Calculated properties

hexagonal Na3Sb [P63/mmc], -1.5% biaxial strain in the (0001) plane / WC / volume: 28.5 Å³/atom; vs observed: unstrained Na3Sb (P63/mmc): volume = 29.48 Å³/atom (diffraction)